Cu2RhO2F [No. 194]
functional: r2SCAN
volume per atom: 11.1 A^3/atom

Zn2MoO5 [No. 15]
functional: r2SCAN
volume per atom: 13.8 A^3/atom

Zr2Fe2Sn [No. 127]
functional: r2SCAN
volume per atom: 18.0 A^3/atom

Mn3CoSi4 [No. 146]
functional: r2SCAN
volume per atom: 11.5 A^3/atom

BaAgO2 [No. 123]
functional: HSE06
volume per atom: 16.7 A^3/atom

BiTi2O5 [No. 123]
functional: r²SCAN+U+rVV10
volume per atom: 14.3 A^3/atom

PdTiS2 [No. 2]
functional: r²SCAN+rVV10
volume per atom: 16.8 A^3/atom

Na2TcPb [No. 187]
functional: r2SCAN
volume per atom: 25.1 A^3/atom

NaCa3Ni2Co2N4 [No. 35]
functional: PBEsol
volume per atom: 14.3 A^3/atom

ZnFeF5 [No. 2]
functional: r²SCAN+U
volume per atom: 12.5 A^3/atom

defect chalcopyrite cadmium gallium telluride [No. 82]
functional: HSEsol
volume per atom: 31.4 A^3/atom
lab value: volume = 31.32 Å³/atom (diffraction)

CuGaAl2O5 [No. 47]
functional: r2SCAN
volume per atom: 11.0 A^3/atom

Ca2VO4F [No. 14]
functional: r2SCAN
volume per atom: 14.1 A^3/atom

AgGeBr3 [No. 1]
functional: r²SCAN+rVV10
volume per atom: 28.1 A^3/atom

Sn4TeS3 [No. 221]
functional: r²SCAN+rVV10
volume per atom: 26.3 A^3/atom

Al3CO2 [No. 1]
functional: r²SCAN+rVV10
volume per atom: 10.4 A^3/atom

SrNiF6 [R-3]
functional: HSE06
volume per atom: 12.4 A^3/atom
lab value: SrNiF6 (R-3m): volume = 12.02 Å³/atom (diffraction)

Ge2S3F2 [No. 62]
functional: r²SCAN+rVV10
volume per atom: 20.8 A^3/atom

Mg3Mn2N4 [No. 59]
functional: HSE06
volume per atom: 10.4 A^3/atom

UReO6 [No. 155]
functional: r²SCAN+rVV10
volume per atom: 14.1 A^3/atom

YS2 (yttrium disulfide) [No. 14]
functional: r2SCAN
volume per atom: 23.1 A^3/atom

LiMg3BiTe2 [No. 31]
functional: r²SCAN+rVV10
volume per atom: 30.2 A^3/atom

CuAl2SiTe6 [No. 5]
functional: r²SCAN+rVV10
volume per atom: 30.4 A^3/atom

LiBiS2 [No. 164]
functional: r²SCAN+rVV10
volume per atom: 21.5 A^3/atom

MnRu2Se5 [No. 36]
functional: r²SCAN+rVV10
volume per atom: 18.7 A^3/atom

V4Si [No. 148]
functional: r2SCAN
volume per atom: 12.9 A^3/atom

MnAlBO5 [No. 14]
functional: r²SCAN+U
volume per atom: 8.6 A^3/atom

Fe2SnGe [No. 18]
functional: r2SCAN
volume per atom: 18.5 A^3/atom

Sr3V2MoGe3 [No. 14]
functional: r2SCAN
volume per atom: 24.1 A^3/atom

Rh2Se3 [No. 148]
functional: r2SCAN
volume per atom: 19.8 A^3/atom

Lu3Cu8O16 [P-4]
functional: r²SCAN+U
volume per atom: 10.8 A^3/atom

Fe2WO6 [No. 162]
functional: r2SCAN
volume per atom: 10.3 A^3/atom
lab value: Fe2WO6 (Pbcn): volume = 10.59 Å³/atom (diffraction)